C7H9ClN4O2 (P-1): theory against experiment

Volume
- calculated, r²SCAN+rVV10: 9.31 Å³/atom
- measured: 9.88 Å³/atom (120 K, diffraction)